Compound & Space group & System & experiment & Method & Remark & Result \\
\hline
Sc₂S₂Se & Immm & Ti_Sc defect, 1 out of 18 & - & HSE06 & - & lattice constant a 3.752 Å; lattice constant b 5.089 Å; lattice constant c 11.88 Å; mean distance from the doped site to its 6 nearest neighbours 2.560 Å; change in volume per atom -0.571 % \\
La₅GaTe₈ & I-4 & Sr_La defect (site 2 of 2), 1 out of 10 & - & r2SCAN & - & lattice constant a 9.712 Å; lattice constant c 9.819 Å; mean distance from the doped site to its 8 nearest neighbours 3.441 Å; change in volume per atom 0.778 % \\
Hg2Zn3S4Se & Cm & Cl substituting for S (site 3 of 4), 1 in 20 & - & r2SCAN & - & lattice constant a 13.30 Å; lattice constant b 3.968 Å; lattice constant c 9.882 Å; mean distance from the doped site to its 4 nearest neighbours 2.744 Å; change in volume per atom 1.251 % \\
CdBi₂ & I4₁22 & - & - & r2SCAN & - & lattice constant a 8.948 Å; lattice constant c 5.245 Å \\
ordered W₀.₅Mo₀.₅STe & Pm & Sb_Te defect (site 2 of 4), 1 out of 8 & - & r2SCAN+rVV10 & - & lattice constant a 5.781 Å; lattice constant b 3.313 Å; lattice constant c 13.72 Å; mean distance from the doped site to its 3 nearest neighbours 2.783 Å; change in volume per atom -0.650 % \\
NbWMo₂ & Immm & - & - & r2SCAN & - & lattice constant a 3.189 Å; lattice constant b 4.529 Å; lattice constant c 8.988 Å; density 11.99 g/cm³; mean distance to the nearest neighbour 2.745 Å; shortest distance between two atoms 2.737 Å \\
La₂Pd₃ZnSn₄ & C222 & Ag_Pd defect (5-fold site), 1 out of 9 & - & PBEsol & - & lattice constant a 6.341 Å; lattice constant b 6.359 Å; lattice constant c 11.07 Å; mean distance from the doped site to its 5 nearest neighbours 2.768 Å; change in volume per atom 0.632 % \\
NbPdSi & Pnma & - & a = 6.43, b = 3.767, c = 7.444 Å (Guinier powder X-ray diffraction, on the paper's own axes) & r2SCAN & - & lattice constant a 6.464 Å; lattice constant b 3.752 Å; lattice constant c 7.452 Å \\
Ba₂CuBiO₆ & I4/mmm & Cd_Cu defect, 1 out of 4 & - & PBEsol & - & lattice constant a 5.843 Å; lattice constant c 8.266 Å; mean distance from the doped site to its 6 nearest neighbours 2.117 Å; change in volume per atom 2.796 % \\
MoSi2-type Au₂Al & I4/mmm & Cd_Al defect, 1 out of 16 & - & r2SCAN & - & lattice constant a 3.341 Å; lattice constant c 8.882 Å; mean distance from the doped site to its 14 nearest neighbours 3.004 Å; change in volume per atom 0.902 % \\
ordered KNaS₀.₅Se₀.₅ & P4mm & I_S defect, 1 out of 4 & - & r2SCAN & - & lattice constant a 4.769 Å; lattice constant c 7.804 Å; mean distance from the doped site to its 4 nearest neighbours 3.227 Å; change in volume per atom 8.376 % \\
RuNi₂Cu & R3m & - & - & r2SCAN & - & lattice constant a 2.562 Å; lattice constant c 24.75 Å; density 9.981 g/cm³; mean distance to the nearest neighbour 2.492 Å; shortest distance between two atoms 2.463 Å \\
ordered CaIn₀.₅Ga₀.₅P & P4mm & - & - & r2SCAN & - & lattice constant a 4.094 Å; lattice constant c 8.803 Å; density 3.676 g/cm³; mean distance to the nearest neighbour 2.533 Å; mean distance from P to its nearest neighbour 2.354 Å \\
chalcopyrite CuAlS2 & I-42d & Ge substituting for Cu, 1 in 10 & - & HSE06 & - & lattice constant a 5.445 Å; lattice constant c 10.32 Å; mean distance from the doped site to its 4 nearest neighbours 2.640 Å; change in volume per atom 2.425 % \\
Ru₂Co₃ & Immm & - & - & r2SCAN & - & lattice constant a 2.631 Å; lattice constant b 3.609 Å; lattice constant c 12.87 Å; density 10.30 g/cm³; mean distance to the nearest neighbour 2.498 Å; shortest distance between two atoms 2.406 Å \\
SrMg₂Rh₂ & I4/mmm & Ca_Mg defect, 5.56% Ca doping & - & r2SCAN & - & lattice constant a 4.361 Å; lattice constant c 11.16 Å; mean distance from the doped site to its 4 nearest neighbours 2.773 Å; change in volume per atom 1.147 % \\
MgHfO₃ (magnesium hafnate) & R-3 & - & - & HSE06 & - & lattice constant a 5.308 Å; lattice constant c 14.12 Å; density 7.251 g/cm³; mean distance to the nearest neighbour 2.036 Å; shortest distance between two atoms 2.023 Å \\
RuMn₃S₆ & R-3 & Zn_Mn defect (site 1 of 2), 1 out of 9 & - & r2SCAN & not the ground state & lattice constant a 6.041 Å; lattice constant c 16.37 Å; mean distance from the doped site to its 6 nearest neighbours 2.469 Å; change in volume per atom 0.173 % \\
zinc metasilicate ilmenite & - & Ir_Si defect, 1 out of 8 & - & r2SCAN & - & lattice constant a 4.812 Å; lattice constant c 13.78 Å; mean distance from the doped site to its 6 nearest neighbours 1.990 Å; change in volume per atom 2.724 % \\
Cs2PdTe2 & Immm & - & - & HSE06 & - & lattice constant a 4.098 Å; lattice constant b 8.419 Å; lattice constant c 11.33 Å; density 5.332 g/cm³; mean distance to the nearest neighbour 3.142 Å; shortest distance between two atoms 2.667 Å \\
MoIr₃O₈ & R-3 & Cl_O defect (next to 3 Ir), 1 out of 16 & - & r2SCAN & - & lattice constant a 7.125 Å; lattice constant c 8.416 Å; mean distance from the doped site to its 3 nearest neighbours 2.201 Å; change in volume per atom 3.703 % \\
ordered Ta₀.₁₂₅Nb₀.₈₇₅As₀.₃₇₅P₀.₆₂₅ & C2 & Mo_Nb defect (site 2 of 4), 1 out of 14 & - & r2SCAN & - & lattice constant a 10.66 Å; lattice constant b 11.52 Å; lattice constant c 4.779 Å; mean distance from the doped site to its 6 nearest neighbours 2.539 Å; change in volume per atom -0.639 % \\
Sr₂As & I4/mmm & - & - & r2SCAN & - & lattice constant a 4.820 Å; lattice constant c 16.90 Å \\
Nb₃CrAl₂C₂ & P3m1 & In_Al defect (15-fold site), 1 out of 8 & - & r2SCAN & - & lattice constant a 3.066 Å; lattice constant c 13.62 Å; mean distance from the doped site to its 15 nearest neighbours 3.055 Å; change in volume per atom 1.221 % \\
Ti₄GaN₂ & Cmcm & Al_Ga defect, 1 out of 6 & - & r2SCAN & - & lattice constant a 3.110 Å; lattice constant b 10.35 Å; lattice constant c 10.77 Å; mean distance from the doped site to its 6 nearest neighbours 2.604 Å; change in volume per atom 0.218 % \\
Mg9LaGa3 & P-1 & In substituting for Mg (12-fold site), 1 in 18 & - & r2SCAN & - & lattice constant a 5.709 Å; lattice constant b 7.556 Å; lattice constant c 7.619 Å; mean distance from the doped site to its 12 nearest neighbours 3.137 Å; change in volume per atom 0.363 % \\
Au5Cu4Al & P4/mmm & - & - & r2SCAN & - & lattice constant a 3.214 Å; lattice constant c 14.32 Å \\
B2 RuAl & Pm-3m & Ti substituting for Ru, 1 in 16 & - & r2SCAN & - & lattice constant a 2.994 Å; mean distance from the doped site to its 8 nearest neighbours 2.713 Å; change in volume per atom 1.137 % \\
Y₂Ir₄CoSi₃ & P-4m2 & - & - & r2SCAN & - & lattice constant a 4.089 Å; lattice constant c 9.889 Å \\
Hf₂SnSSe₅ & P3m1 & - & - & r2SCAN+D3(BJ) & - & lattice constant a 3.757 Å; lattice constant c 18.53 Å \\
rhombohedral lanthanum gallate & R-3c & Ir_Ga defect, 1 out of 8 & - & r2SCAN & - & lattice constant a 5.561 Å; lattice constant c 13.33 Å; mean distance from the doped site to its 6 nearest neighbours 2.055 Å; change in volume per atom 0.895 % \\
TiIr₃ & P6₃/mmc & vanadium-on-titanium substitution, 1 out of 6 & - & r2SCAN & - & lattice constant a 5.471 Å; lattice constant c 4.392 Å; mean distance from the doped site to its 12 nearest neighbours 2.707 Å; change in volume per atom -0.674 % \\